Calculated properties

We ran r2SCAN+rVV10 on epsilon-Fe (spin polarization neglected) and found that its density is 9.48 g/cm³, its cohesive energy is 4.30 eV/atom and its states at Fermi level is 1.122 per eV per atom. Experimentally, Fe (Im-3m) has a cohesive energy of 418 kJ/mol (heat of atomization). Experimentally, Fe (cubic) has a density of 7.9 g/cm³.
We ran r²SCAN on the (101) surface of layered perovskite Sr2MoO4 (I4/mmm) and found that its work function is 2.59 eV.
We ran r²SCAN on Nb3Tc (P4/mmm) and found that its density is 9.27 g/cm³, its energy above competing phases is 16 meV/atom, its cohesive energy is 6.61 eV/atom and its states at Fermi level is 0.61 per eV per atom.
When a (101̄)-oriented surface of Zr₂S₃ (#12) is calculated with RPBE, the adsorption energy of H by RPBE is 0.55 eV, the adsorption energy of OH by RPBE is -0.767 eV and the adsorption energy of H less that of OH by RPBE is 1.32 eV.
When interstitial O in CuGe64 (R-3m) is calculated with r²SCAN, the volume that one added O atom takes up is 10.3 Å³ and the change of the cell's net moment with one O atom added is 0.00 μB.
We ran r²SCAN on Fe₂Co₂Al (#166) and found that its largest atomic moment is 2.93 μB, its magnetisation is 1.61 T, its size of the spin polarisation at Fermi level is 0.00 % and its lead of parallel spins over the best other order is 119 meV per magnetic atom.
We ran r²SCAN on K2ZnS2 (Ibam) and found that its volume is 26.2 Å³/atom.
When La₁₆Bi₁₅GaO₄₈ (#146) is calculated with HSE06, the calculated band gap is 4.07 eV.
When a (112̄0)-oriented surface of Hf₃MnFe₈ (#160) is calculated with r²SCAN, the surface energy is 2.55 J/m2.
We ran r²SCAN on Dy₃Sc₂S₇ (#12) and found that its formation energy is -2.33 eV/atom.
We ran HSE06 on monoclinic Cu2GeS3 (Cc) and found that its calculated band gap is 1.18 eV. Experiment gives it a band gap of 1.59 eV (exciton photoluminescence).
We ran r2SCAN+D4 on VS3 (P21/m) and found that its magnetic moment is 0.00 μB/atom.
We ran r²SCAN on Hf4CuN2 (P63/mmc) and found that its magnetic moment is 0.00 μB/atom.
When Zr₆Cu₇Zn₁₆ (#225) is calculated with PBEsol, the formation energy is -0.27 eV/atom.
We ran r²SCAN on KNaMg2Si4O10F2 (C2/m) and found that its bulk modulus is 74 GPa.
We ran HSE06 on Na₂Zn₃SnP₄ (#8) and found that its calculated least direct gap is 0.98 eV and its calculated band gap with spin-orbit coupling is 0.98 eV.
We ran HSE06 on BaSr₇Bi₁₆O₄₈ (#162) and found that its calculated band gap is 2.91 eV.
We ran r²SCAN on the (111) surface of MgF2 (Pbcn) and found that its surface energy is 0.83 J/m2.
When PdGeSb (#14) is calculated with r²SCAN, the density is 8.13 g/cm³, the energy above competing phases is 34 meV/atom, the cohesive energy is 3.79 eV/atom and the states at Fermi level is 0.12 per eV per atom.
When PuRuB₂ (#62) is calculated with r²SCAN, the largest atomic moment is 4.20 μB, the magnetisation is 1.00 T, the size of the spin polarisation at Fermi level is 65 % and the lead of parallel spins over the best other order is 13 meV per magnetic atom.
We ran r²SCAN on Hf₂TcGa₂ (#55) and found that its formation energy is -0.58 eV/atom.
When LiTi₃Te₆ (#164) is calculated with r2SCAN+rVV10 (remark: the magnetic order is undecided), the magnetic moment is 0.10 μB/atom.
When a (101̄0)-oriented surface of Lu₄SnN₃ (#194) is calculated with r²SCAN, the work function is 2.80 eV.
We ran DD-r2SCANH with spin-orbit coupling on LaIn₃S₆ (#11) and found that its calculated band gap is 2.30 eV.
When a Nᵢ center in HfGe₂O₆ (#15) is calculated with r2SCAN, against HSE06's band edges, the defect's donor level, below the conduction-band bottom is 3.40 eV, the defect's acceptor level, above the valence-band top is 3.03 eV and the defect's deepest level, from the nearer band edge is 2.94 eV.
When Sc₃C (#164) is calculated with r²SCAN (remark: the magnetic order is undecided), the largest atomic moment is 0.51 μB, the magnetisation is 0.07 T, the size of the spin polarisation at Fermi level is 0.00 % and the lead of parallel spins over the best other order is 1.7 meV per magnetic atom.
We ran r²SCAN on ScZr₃BN₃ (#221) and found that its formation energy is -1.73 eV/atom.
When Pt7Sn8OsS8 (P1) is calculated with r²SCAN, the largest atomic moment is 0.58 μB, the magnetisation is 0.00 T and the lead of parallel spins over the best other order is -17 meV per magnetic atom.
When marcasite-type OsTe₂ is calculated with HSE06, the calculated least direct gap is 1.58 eV and the calculated band gap with spin-orbit coupling is 1.06 eV.
When LiCuO (I4/mmm) is calculated with TASK, the calculated excess of the least direct gap over the band gap in TASK is 0.47 eV.
We ran r²SCAN on Ba3HfSn12O16 (Pm) and found that its formation energy is -1.74 eV/atom.
When a Co(Ge) center in Bi₂Ge₃O₉ (#176) is calculated with the study of a defect (r2SCAN, against HSE06's band edges), the defect's formation energy in mid-gap, under the growth that favours it is 1.00 eV and the defect's formation energy in mid-gap on its cheapest site, under the growth that favours it is 1.00 eV.